Computed values

[DFT-r2SCAN] Zr3GeO8 in I-42m: net magnetic moment μ = 0.00 Bohr magnetons per atom
[DFT-HSE06] Ba2F3LuO6Si2 in P4/mmm, #123: theoretical smallest direct gap = 6.38 eV, theoretical E_gap with SO coupling = 5.78 eV
[an optimally tuned hybrid (PBE-based, with a spin-orbit correction)] Be4CdTe5 in Cmc21, #36: theoretical optimally tuned hybrid-functional separation between the lowest direct gap and the fundamental gap = 0.32 eV
[r2SCAN+rVV10] Se4TiV in P2/m, #10: energy cost of exfoliation per unit area (ΔE_exf) = 22.5 meV Å⁻²
[r2SCAN+rVV10] O2SnZn2 in P2/m, #10: net magnetic moment μ = 0.00 Bohr magnetons per atom
[band alignment in G0W0 (on r2SCAN's bands)] Al3CsSb2Te2 in I-4m2, #119, (100)-oriented surface: G₀W₀ ionisation potential (IP) = 5.39 eV, E_vac − E_CBM (G_0W_0) = 3.14 eV
[DFT-r2SCAN] Hf3Ge in P42/n, (001) surface: E_vac − EF = 4.21 eV
[DFT-r2SCAN] BiKO3 in Fd-3m, #227, face: (1 1 1): γ_(111) for the most stable termination = 0.24 J/m^2
[r2SCAN+U+rVV10] BiFeO3 in R-3, #148: atomic volume = 14.6 A^3/atom [measured: BiFeO3 (R3c): volume = 12.46 Å³/atom (298 K, diffraction)]
[DFT-r2SCAN] Co2FeTi in P4/mmm, #123, (104)-oriented surface: E_vac − EF = 4.51 eV
[r2SCAN+U] Mg3NiO4 in P4/m, #83: mass per unit volume = 2.92 g/cm3, energy relative to competing phases = 263 meV atom⁻¹
[DFT-HSE06] BiLa2O7Tl in P4122, #91: theoretical smallest direct gap = 1.38 eV, theoretical E_gap with SO coupling = 1.40 eV
[DFT-r2SCAN] As2Ca3GaLiS2 in P2/m, #10: mass per unit volume = 3.45 g/cm3, energy relative to competing phases = -2 meV atom⁻¹, cohesion energy = 4.09 eV/atom
[DFT-r2SCAN] AlCu4Zr in F-43m, #216, (331)-oriented surface: specific surface energy = 1.72 J/m^2
[GW (G₀W₀@r2SCAN)] chalcopyrite MgP2Si: theoretical energy band gap = 2.34 eV [measured: band gap = 2.03 eV (chalcopyrite, 298 K, pseudodirect, E perpendicular to c, photoconductivity)]
[DFT-r2SCAN] Ge8RuSi3Y12 in Amm2, #38: mass per unit volume = 5.62 g/cm3, energy relative to competing phases = 80 meV atom⁻¹, cohesion energy = 5.10 eV/atom, electronic DOS g(EF) = 0.56 per eV per atom
[DFT-HSE06] AgK7O48Te8V8 in P-3, #147: theoretical energy band gap = 2.35 eV
[DFT-r2SCAN] BCuMg2S4 in Pmn21, #31: mass per unit volume = 2.87 g/cm3, energy relative to competing phases = 68 meV atom⁻¹, cohesion energy = 4.16 eV/atom
[DFT-r2SCAN] HfTi2TaNbC5 in Cm: atomic volume = 11.0 A^3/atom
[DFT-r2SCAN] Au3Mg2O6Ta in C2/m, #12: mass per unit volume = 9.87 g/cm3, energy relative to competing phases = 34 meV atom⁻¹, cohesion energy = 5.14 eV/atom
[DFT-HSE06] ISe3V3 in P3m1, #156: theoretical smallest direct gap = 1.84 eV
[DFT-r2SCAN] GdO6TaTi in P21/c, #14: elastic modulus = 208 GPa
[DFT-r2SCAN] Sc2WAl3 in Cmcm, (112) surface: E_vac − EF = 3.61 eV
[DFT-HSE06] high-temperature BaGeO3: theoretical smallest direct gap = 5.58 eV, theoretical E_gap with SO coupling = 5.49 eV, mass per unit volume = 4.98 g/cm3, energy relative to competing phases = 24 meV atom⁻¹ [measured: BaGeO3 (hexagonal): density = 4.73 g/cm³]